First-principles data

1. α-tungsten monoboride: PBE shear modulus μ 202.2 GPa, Young modulus 507 GPa [observed: WB (β, orthorhombic Bf CrB-type, Cmcm): Young's modulus 608 GPa]
2. Cs3RbI4 (Pm-3m): r2SCAN+rVV10 formation energy per atom -1.74 eV per atom
3. LiBC₃ (Pmm2): r²SCAN magnetic moment 0.00 μB per atom
4. Ag₂NaCsTe₂ (P-6m2): DD-r2SCANH with spin-orbit coupling computed Eg 1.19 eV
5. PbPaSb (P4/nmm): r2SCAN+rVV10 shear modulus μ 47 GPa, Young modulus 118 GPa
6. Ga₃Hf (Pm-3m), no spin: PBE density 9.28 g/cc, cohesive energy 3.92 eV per atom, DOS at EF 0.38 per eV per atom
7. NiK₂O₃ (Immm): r2SCAN+rVV10 magnetic moment 0.00 μB per atom
8. InAlS2 (C2/c): PBE computed Eg 0.97 eV
9. ThNiS (P4/nmm): r²SCAN formation energy per atom -1.20 eV per atom
10. ZrOSe (P4/nmm): r²SCAN magnetic moment 0.00 μB per atom
11. InLu₃ (Pm-3m): r²SCAN formation energy per atom -0.28 eV per atom
12. Be₂NiB (Pnma): PBE V/N 8.0 Å3/atom
13. Zr3Pt4Ge4 (Immm): r²SCAN formation energy per atom -0.87 eV per atom
14. NaHoO2 (R-3m): HSE06 (remark: 4f levels left out) computed Eg^dir 5.97 eV
15. Bi₄InBa₂Na (Cm): r²SCAN density 7.28 g/cc, cohesive energy 2.81 eV per atom, DOS at EF 0.07 per eV per atom
16. Ta₈TiTe (P4/nmm), compare: mixture: RPBE against the same mixture RPBE formation energy with respect to the mixture of competing phases 24 meV atom⁻¹
17. Fe₂BaKO₆ (P4/mmm): r²SCAN magnetic moment 0.78 μB per atom
18. Ru₂Hf₃Si₃ (Cmcm): PBE magnetic moment 0.00 μB per atom
19. Sc4Sb2O (I4/mmm): PBE, from the elastic constants longitudinal sound velocity vl (polycrystalline average) 5.11 km s⁻¹, transverse elastic wave velocity vt of the polycrystalline material 2.68 km s⁻¹, ΘD (elastic) 319 K
20. InAu₂La₂ (P4/mbm): r²SCAN computed Eg 0.00 eV
21. VTaO₅ (P4/nmm): r²SCAN V/N 13.2 Å3/atom [observed: VTaO5 (Pnma): volume 16.19 Å³/atom (diffraction)]
22. sodium manganese trifluoride (NaMnF₃) (Fdd2): r2SCAN+U density 3.12 g/cc, E_hull (compound itself excluded from the hull) 56 meV atom⁻¹ [observed: NaMnF3 (Pnma): density 3.492 g/cm³ (X-ray density)]
23. CsCl-type RuHf: PBE compression modulus 197 GPa
24. RhNiCo₆ (P-6m2): r²SCAN formation energy per atom 0.01 eV per atom